Calculated properties

HSE06 gives TlCdPCl6 (P312) a calculated band gap of 3.3 eV. HSE06 predicts that Au2MgSiS4 (Pmn21) (remark: doubtful: it includes the strain energy of another functional's geometry) has a formation energy of -0.6 eV/atom. HSE06 predicts that Au$_{2}$GeSb (R3m, rhombohedral) has a calculated band gap of 0.0 eV. PBEsol gives Hg$_{2}$ZnSe$_{3}$ (Imm2, orthorhombic) (remark: doubtful: two programs disagree under PBEsol) a volume of 26 Å³/atom. PBEsol gives Cs$_{2}$NaTaTe$_{3}$Se (Cm, monoclinic) a formation energy of -0.8 eV/atom. r2SCAN gives BaPtS$_{6}$ (P$\bar{1}$, triclinic) a formation energy of -0.7 eV/atom. mBEEF gives InTaSe$_{4}$ (P2/c, monoclinic) (+2% [100] uniaxial strain, lateral dimensions fixed) a density of states within about 0.4 eV of the Fermi level of 0.133 states/eV per atom. mBEEF predicts that orthorhombic PtSi (Pnma, orthorhombic) (+2% [001] uniaxial strain, lateral dimensions fixed) has a density of states within about 0.2 eV of the Fermi level of 0.232 states/eV per atom, an energy relative to the unstrained cell of 5.728 meV/atom and a uniaxial stress, positive in tension of 6.034 GPa. HSE06 predicts that K$_{2}$ZrWO$_{6}$ (Fm$\bar{3}$m, cubic) (remark: doubtful) has a hole mass (harmonic mean over directions) of 1.493 m_e. TM gives NbMoW$_{10}$ (P$\bar{1}$, triclinic) (remark: doubtful: it includes the strain energy of another functional's geometry) a formation energy of 0.0 eV/atom. HSE06 predicts that PtCuAl$_{2}$ (I4/mmm, tetragonal) has a density of states within about 0.2 eV of the Fermi level of 0.181 states/eV per atom and a mean Fermi velocity of 13.41 10⁵ m/s. PET-OMAD-S (machine-learned potential) gives Ti$_{5}$Al$_{2}$ (C2/m, monoclinic) (pressurized to 12 GPa) a volume of 15 Å³/atom. PBEsol+D3 predicts that AsPTe$_{3}$ (P2/m, monoclinic) (remark: doubtful: the cell and its end members may not have kept one structure) has an energy of mixing from As2Te3 and P2Te3 in the R-3m structure of 7.538 meV/atom. PBEsol gives GaTaO$_{4}$ (F$\bar{4}$3m, cubic) (constrained to the GaVO$_{4}$ lattice) a calculated band gap of 5.2 eV. As measured, unstrained GaTaO4 (P2/c) has a band gap of 4.61 eV (powder, diffuse reflectance). rev-vdW-DF2 predicts that InTe (Fmm2) has a formation energy of -0.3 eV/atom. In experiments on InTe (I4/mcm), the formation enthalpy is -17.2 kcal/mol (298 K). r2SCAN predicts that Zr$_{2}$VC$_{3}$ (P$\bar{3}$m1, trigonal) has a formation energy of -0.8 eV/atom. HSE06 predicts that KLuO$_{2}$ (P6$_{3}$/mmc, hexagonal) has a calculated smallest direct gap of 5.442 eV. r2SCAN0 gives Rb$_{4}$Au$_{4}$Se$_{2}$TeS (Imm2, orthorhombic) (pressurized to 2 GPa) a calculated smallest direct gap of 3.926 eV. HSE06 predicts that Pt3Se8 (R-3) has a calculated band gap of 0.0 eV. optB86b-vdW gives Ru3As2 (P-3m1) a density of states within about 0.2 eV of the Fermi level of 0.684 states/eV per atom. HSE06 gives SrHfF$_{6}$ (R$\bar{3}$m, rhombohedral) (remark: doubtful) a hole mass (harmonic mean over directions) of 2.812 m_e. HSE06 gives V3W2 (I4/mmm) (remark: without LO-TO splitting) a highest zone-center phonon of 307 cm-1. rVV10 predicts that Bi$_{2}$STeF$_{2}$ (P3m1, trigonal) has a lowest optical phonon at the zone centre (negative if imaginary) of 19.06 cm⁻¹. PBEsol gives VNiIrPt (Pmmm) a density of states within about 0.2 eV of the Fermi level of 1.092 states/eV per atom, a mean Fermi velocity of 2.316 10⁵ m/s, a spin polarisation near the Fermi level of 31.45 % and a largest spin moment on one atom of 0.407 μB. PBEsol+SOC predicts that BaRh$_{2}$Sn (R$\bar{3}$m, rhombohedral) has a density of states within about 0.2 eV of the Fermi level of 0.741 states/eV per atom. PBEsol gives CaLaRhPt (Amm2, orthorhombic) a lowest optical phonon at the zone centre (negative if imaginary) of 72.21 cm⁻¹. GFN1-xTB (tight binding) predicts that Al$_{7}$N$_{2}$P$_{4}$As (R3m, rhombohedral) has a volume of 19 Å³/atom. LDA gives Au$_{2}$Cu (I4/mcm, tetragonal) a formation energy of 0.0 eV/atom. PET-OMAD-S (machine-learned potential) predicts that Ru$_{2}$PtNi (Pmmm, orthorhombic) has a bulk modulus of 286 GPa. PBEsol gives MgRh$_{2}$ (Fd$\bar{3}$m, cubic) a formation energy of -0.2 eV/atom. revTPSS predicts that NbFeP (F$\bar{4}$3m, cubic) has a formation energy of -0.7 eV/atom. CHGNet 0.3.0 (machine-learned potential) predicts that Sc2HfNbO (P4/mmm) (remark: without LO-TO splitting) has a highest zone-center phonon of 269 cm-1.